PBE+D4 run on high tridymite (silicon dioxide), -1% biaxial strain in the (11-20) plane finished: calculated minimum direct band gap = 5.319 eV [expt.: unstrained SiO2 (P42/mnm): optical gap 8.75 eV (single crystal, 290 K, optical absorption threshold)]
PET-MAD-S 1.6 (machine-learned potential) run on MgZrRuIn [P4mm], +3% uniaxial strain along [110] finished: ΔE vs. the undeformed cell = 5.856 meV per atom, σ_uniaxial (tensile > 0) = 3.401 GPa